Sn2Hf2SeS7 (P1) ((001) plane strained biaxially by +0.5%) was studied in PET-MAD-S 1.6 (machine-learned potential), where its atomic volume equals 21.0 Å³ per atom.
Within PET-MAD-S 1.6+D3(BJ) (machine-learned potential), Mo2S3Se (C2/m) (-0.8% biaxial strain in the (100) plane) is found to have an atomic volume of 18.3 Å³ per atom.
Ta2AsP (Imm2) ((001) plane strained biaxially by -1%) was studied in r2SCAN meta-GGA, where its atomic volume equals 16.4 Å³ per atom.
Li2AgSb (lithium silver antimonide) (Cmcm) ((001) plane strained biaxially by +0.8%) was studied in DFT-LDA, where its atomic volume equals 19.2 Å³ per atom. Experimentally, unstrained Li2AgSb (F-43m) has a volume of 17.83 Å³/atom (diffraction).